Simulation summary

Crystal & Space group & Case & Method & Remark & Result & experiment \\
\hline
SnAg$_2$Cd & Fm$\bar{3}$m, no. 225 & pressurized to 12 GPa & LDA & - & volume 17.1 Å³ per atom & - \\
HfW3Mo2N6 & C2/m & -3.6% biaxial strain in the (001) plane & GGA-PBE & - & volume 9.9 Å³ per atom & - \\
HfPtS$_2$Se$_2$ & P2/m, no. 10 & - & PBE+D3(BJ) & - & E$_f$ -0.89 eV atom⁻¹ & - \\
CoNi4Si10 & Immm & +3% uniaxial strain along [001] & r²SCAN & - & electronic density of states near the Fermi level (within about 0.4 eV) 0.212 states/eV per atom & - \\
HfTiN2 & Pmmn & at 4.5 GPa & r²SCAN & - & computed band gap 0.00 eV & - \\
TaC & P3m1, no. 156 & - & PET-OMAD-S (machine-learned potential) & - & volume 13.8 Å³ per atom & TaC (Fm-3m): volume 11.04 Å³/atom (diffraction) \\
GeC & R-3m & at 4.5 GPa & GFN1-xTB (tight binding) & doubtful: it relaxed to a cell whose proportions differ from the given one's by over 8% & volume 16.1 Å³ per atom & - \\
Sn2GeSiO8 & Cmm2 & -1.5% uniaxial strain along [001] & GGA-PBEsol & - & d$_{max}$ from O to its first coordination shell 2.045 Å; mean lateral strain ε$_{lat}$ 0.533 % & - \\
SnSSe & - & sheet, +1% biaxial strain in its plane & HSE & - & computed E$_g$^dir 2.197 eV & - \\
LiCr$_3$O$_8$ & Pnnm, no. 58 & -1% strain applied along the [001] axis & r2SCAN0 & not the ground state & largest local magnetic moment (spin contribution) 2.429 μB & - \\
ordered W$_{0.5}$Mo$_{0.5}$ & Ama2, no. 40 & +1.2% strain applied along the [010] axis & r²SCAN & doubtful & electronic density of states near the Fermi level (within about 0.2 eV) 0.383 states/eV per atom & - \\
Pb$_2$Au & I4/mcm, no. 140 & - & GGA-PBEsol & without LO-TO splitting & top zone-centre optical mode 128 cm^-1 & - \\
ordered Mo$_{0.5}$W$_{0.5}$O$_3$ & P4/mmm, no. 123 & biaxially strained by +1.5% in the (001) plane & GGA-PBEsol & - & elastic strain energy 12.22 meV/atom; mean in-plane stress (negative in compression) 9.052 GPa & - \\
VSnTe$_4$ & P2/m, no. 10 & - & HSE & - & computed band gap 0.00 eV & - \\
Sr2LaRuO6 & R-3 & - & HSE06@PBE & - & largest local magnetic moment (spin contribution) 2.022 μB & - \\
MoSiC$_2$ & P3m1, no. 156 & biaxially strained by +1% in the (10$\bar{1}$0) plane & GGA-PBEsol & - & average Fermi velocity 3.633 10⁵ m/s; elastic strain energy 3.143 meV/atom; mean in-plane stress (negative in compression) 4.327 GPa & - \\
hexagonal YMn3Nb3Ge6 & P6mm & - & r²SCAN & - & electronic density of states near the Fermi level (within about 0.4 eV) 0.488 states/eV per atom; DOS spin polarization near E$_F$ 2.11 %; largest local magnetic moment (spin contribution) 2.592 μB & - \\
BaHfSiCl & R3m, no. 160 & - & revTPSS & doubtful: it includes the strain energy of another functional's geometry & E$_f$ -0.73 eV atom⁻¹ & - \\
Sr$_2$TiSnO$_6$ & Fm$\bar{3}$m, no. 225 & lattice parameters set to Ba$_2$TiSnO$_6$ values & LAK & - & computed E$_g$^dir 3.268 eV & - \\
Sn$_2$ZnO$_3$ & C2/m, no. 12 & biaxially strained by +1% in the (001) plane & GGA-PBEsol & - & volume 16.3 Å³ per atom & - \\
Cd3SSeTe & Imm2, no. 44 & +2% biaxial strain in the (001) plane, other dimensions held & HSE06@PBE & - & computed E$_g$^dir 1.085 eV & - \\
RbPbI2Br & Pmmm & - & optB88-vdW & - & directionally averaged hole effective mass (harmonic mean) 0.431 m_0 & - \\
ZrNbGe$_2$Si$_2$ & C2, no. 5 & - & r²SCAN & doubtful: it includes the strain energy of another functional's geometry & E$_f$ -0.45 eV atom⁻¹ & - \\
GeSc$_2$Se$_2$Te$_2$ & R$\bar{3}$m, no. 166 & pressurized to 3 GPa & PBE+D3(BJ) & - & electronic density of states near the Fermi level (within about 0.2 eV) 0.829 states/eV per atom & - \\
Hf2ZrTiO8 & Pm & - & GGA-PBEsol & doubtful & CBM effective mass 3.13 m_0 & - \\
CdGeS$_2$ & I4/mcm, no. 140 & biaxially strained by +1.2% in the (001) plane & rev-vdW-DF2 & - & relative change in the (001) interplanar spacing -0.127 % & - \\
InS & C2/m, no. 12 & - & PBE+D3(BJ) & - & ρ 5.306 g/cm3; ⟨d$_{NN}$⟩ 2.553 Å; lattice parameter along the a axis 11.69 Å; lattice constant b 3.973 Å; c-axis lattice parameter 4.238 Å; conventional unit cell angle β 110.9 degrees & InS (Pnnm): density 5.18 g/cm³ \\
Ag$_2$CdSiSe$_4$ & I$\bar{4}$, no. 82 & - & GGA-PBEsol & - & volume 25.0 Å³ per atom & - \\
elpasolite Rb$_2$KScF$_6$ & - & - & mBJ & doubtful & directionally averaged hole effective mass (harmonic mean) 9.181 m_0 & - \\
Pt & Fm-3m & +2.4% biaxial strain in the (111) plane, other dimensions held & MEAM (force field) & - & elastic strain energy 30.49 meV/atom; mean in-plane stress (negative in compression) 12.53 GPa & - \\
Cd5Hg3Te8 & Pm & -3% biaxial strain in the (010) plane & Stillinger-Weber (force field) & - & elastic strain energy 13.67 meV/atom; mean in-plane stress (negative in compression) -2.170 GPa & - \\
Ti$_3$C$_2$Ta & P6$_3$/mmc, no. 194 & - & GGA-PBEsol & - & electronic density of states near the Fermi level (within about 0.4 eV) 0.592 states/eV per atom & - \\